First-principles data

formula	space group	theory	volume [Å³/atom]	measured
Zr2Ba5P3	Pc	r2SCAN meta-GGA	40.8	-
Tl5Au2Tc	P-6	r2SCAN meta-GGA	26.7	-
Au3Sc2P4	C2/m	r2SCAN+rVV10	17.1	-
RuSr2O5	P4/nmm	r2SCAN meta-GGA	14.8	-
ZrFeO4	P21/c	r2SCAN+U	11.3	-
Re2Mo6WC9	P321	r2SCAN meta-GGA	10.2	-
MoNbScO7	Cm	r2SCAN meta-GGA	13.6	-
Ni3Ti2As4	P-3m1	r2SCAN+rVV10	15.1	-
CoBi2O5	Pmc21	r2SCAN+U+rVV10	13.2	-
In2BiYO6	R3	r2SCAN+rVV10	13.8	-
SnHg2GeAs4	I-4	r2SCAN+rVV10	26.5	-
RbTiCdAs2	Cmmm	r2SCAN meta-GGA	28.1	-
AgMg3Sb3	Cm	r2SCAN+rVV10	25.1	-
Ba3Cu2Ga	C2/m	r2SCAN meta-GGA	37.7	-
Ga2SiO3	P21	r2SCAN meta-GGA	14.5	-
WTi3N6	P2/m	r2SCAN meta-GGA	11.7	-
ZrGaBiO5	C2	r2SCAN+rVV10	12.8	-
Zn2BaS3	Cc	r2SCAN meta-GGA	23.3	-
BaCaZr2O6	R3	r2SCAN meta-GGA	14.1	-
GeNbO4	I41md	r2SCAN meta-GGA	10.6	-
SrInRhO4	P21/m	r2SCAN meta-GGA	14.2	-
B2O3 (boron trioxide)	P32	r2SCANh	7.3	B2O3 (P3121): volume = 9.05 Å³/atom (diffraction)
Nb2LiKO4	P-3m1	r2SCAN+rVV10	10.9	-
Zn4TiO5	P21/c	r2SCAN+U	12.0	-